DFT results

Compound	Symmetry	Case	Method	Remark	Result	experiment
orthorhombic In4GaP4As	Imm2	(010) surface plane, 4.1 Å film	GGA-PBEsol	-	nearest-neighbor distance averaged over all atoms 2.445 Å; film thickness measured between the outermost atomic centers 3.430 Å; separation of the closest pair of atoms 2.287 Å	-
Ba2CaTeO6	-	(110) film, about 12 Å thick, with Se for the outermost O	HISS+SOC	-	calculated Eg^dir 2.028 eV	-
orthorhombic Hf3Ir2PdZnIn2	Amm2	-	PET-MAD-S 1.6 (machine-learned potential)	-	E_f -0.71 eV/atom	-
tetragonal Ba3ZrTa2O9 (barium zirconium tantalum oxide)	P4/mmm	neutral Zr interstitial (Zr_i), 30-atom cell, from the pure elements	HSE	doubtful: it includes the strain energy of another functional's geometry	defect formation enthalpy ΔHf 7.26 eV	-
orthorhombic Cu2Ga6As3PTe4	Fmm2	-	HSE	-	E_f -0.43 eV/atom	-
monoclinic HgZnTe2 (mercury zinc telluride)	P2	Li substituting for Zn (Li_Zn) (site 2 of 2), 1 in 6	r²SCAN	-	substitutional energy -0.22 eV	-
orthorhombic FeAl (iron monoaluminide)	Imma	(001) surface plane, 16.3 Å film	GGA-PBEsol	-	γ_surf 1.91 J m⁻²	-
rhombohedral Ga7Te10 (gallium telluride)	R32	Pb substituting for Te (Pb_Te) (site 1 of 5), 1 in 20	r²SCAN	-	calculated widest DOS gap near the Fermi level EF 0.641 eV; calculated gap between the highest occupied and lowest unoccupied levels 0.443 eV	-
hexagonal TiS2 (titanium disulphide)	P63mc	two-dimensional crystal, 1 layer	optPBE-vdW	doubtful: the gap is so narrow that the bands may be crossed or inverted	calculated band gap Eg 0.10 eV	TiS2 (P-3m1): band gap = 1.0 eV (film, 1 layer, ARPES)
Ta2MnIn	P4/mmm	-	r²SCAN	-	a 2.949 Å; lattice constant c 7.802 Å; ρ_calc 13.01 g/cm³; nearest-neighbor distance averaged over all atoms 2.692 Å; average distance from Ta to its 4 nearest neighbors 2.607 Å	-
tetragonal AgCd2GaO4 (silver cadmium gallium oxide)	I-42m	(100) surface plane, 5.1 Å film	LDA	-	calculated Eg^dir 0.801 eV	-
tetragonal W-Rh-Pt compound WRhPt	I4mm	(110) surface plane, 9.7 Å film	PET-OMAD-S (machine-learned potential)	-	γ_surf 2.81 J m⁻²	-
SnAsSe3	R3m	-	rev-vdW-DF2	-	E_f -0.23 eV/atom	-
triclinic Ta-Nb compound Ta8Nb5	P-1	(100) surface plane, 10.5 Å film	GGA-PBEsol	-	vacuum work function 4.17 eV	-
tetragonal PdTeI	P42/mmc	(001) surface plane, 5.6 Å film	GGA-PBEsol	-	vacuum work function 4.83 eV	-
cubic Nb-Fe-Ir-Al compound NbFeIrAl	F-43m	(110) surface plane, 8.6 Å film	HISS	-	average DOS within approximately ±0.2 eV of the Fermi level 0.213 states/eV per atom; spin polarisation of the electronic states near the Fermi level 56.71 %; maximum local spin moment 2.823 Bohr magnetons	-